First-principles data

Formula & Space group & experimental value & Theory & Result \\
\hline
YFe3 & R-3m & ordered moment 1.77 μB (polycrystal, for Fe, 2 K, mean over Fe sites) & HSE & m_spin(Y) 0.63 μB; m_spin(Fe) 3.19 μB \\
hcp Y & P63/mmc & - & vdW-DF-cx & m_spin(Y) 0.00 μB \\
Y2Fe14B & P42/mnm & ordered moment 2.25 μB (for Fe, 16k1 site, neutron diffraction) & r²SCAN+D3 & m_spin(Y) 0.38 μB; m_spin(Fe) 2.95 μB; m_spin(B) 0.24 μB \\
C15 YFe2 & - & ordered moment 1.77 μB (MgCu2 type, for Fe) & PBE0 & m_spin(Y) 0.74 μB; m_spin(Fe) 2.99 μB \\